First-principles data

ilmenite-type MnSnO3 in R-3 | r²SCAN+U | mass density: 6.08 g/cc | energy relative to competing phases: 2 meV/atom
cubic Y12Ga7 in Im-3, cubic | r²SCAN | V/N: 26.8 Å^3/atom
tetragonal Cs2PtXe2 in I-42d, tetragonal | r²SCAN+rVV10 | mass density: 4.35 g/cc | energy relative to competing phases: 203 meV/atom | atomization energy per atom: 1.47 eV atom⁻¹
tetragonal MnFeRh2Te2 in P-4m2, tetragonal | r²SCAN | V/N: 19.2 Å^3/atom
hexagonal KBaAg4 in P6/mmm, hexagonal | r²SCAN | formation energy: -0.10 eV atom⁻¹
monoclinic RbSc2O3F in P21/m, monoclinic | r²SCAN+rVV10 | shear modulus G: 34 GPa | E-modulus: 86 GPa
CoPO4·H2O in P-1 | r²SCAN+U | mass density: 3.48 g/cc
cubic Fe12ZnN4 in Im-3, cubic | r²SCAN | formation energy: -0.01 eV atom⁻¹
trigonal MnAg4 in P-3m1, trigonal | PBE | V/N: 17.2 Å^3/atom
orthorhombic GaCrSe3 in Pnma, orthorhombic | r²SCAN | maximum local magnetic moment: 2.94 Bohr magnetons | μ_0M_s: 0.00 T | ferromagnetic stabilization energy relative to the lowest competing magnetic order: -3 meV per magnetic atom
tetragonal RhVO4 (rhodium vanadate) in I41md, tetragonal | HSE06 | calculated E_gap: 1.34 eV
hexagonal GdLuMn2I in P63mc, hexagonal | r²SCAN+rVV10 | formation energy: -0.43 eV atom⁻¹
monoclinic Fe5O8 in C2/m, monoclinic | r²SCAN+U | mass density: 4.78 g/cc | energy relative to competing phases: 92 meV/atom
orthorhombic RbAuTe in Pmma, orthorhombic | r²SCAN | high-frequency dielectric constant ε_∞ (r2SCAN): 4.79
2H-tungsten diselenide in P63/mmc, hexagonal | rev-vdW-DF2 | formation energy: -0.55 eV atom⁻¹ [experiment: formation enthalpy = -190 kJ/mol (at 298 K)]
tetragonal Fr2Rb2OBr2 in I4/mmm, tetragonal | r²SCAN | formation energy: -1.60 eV atom⁻¹